Benchmark for Hf2PbC (P63/mmc)

Lattice constant a
- calculated, DFT (PBE): 3.379 Å
- calculated, r2SCAN meta-GGA: 3.37 Å
- lab: 3.358 Å (powder)

Thermal expansion at 300 K
- calculated, r2SCAN, quasi-harmonic to first order: 7.4 10⁻⁶/K
- calculated, r2SCAN meta-GGA: 7.7 10⁻⁶/K
- lab: 8.3 10⁻⁶/K (211 MAX phase, polycrystal, dilatometry)

Lattice constant c
- calculated, r2SCAN meta-GGA: 14.59 Å
- calculated, DFT (PBE): 14.75 Å
- lab: 14.47 Å (powder)
- lab: 14.46 Å (MAX phase)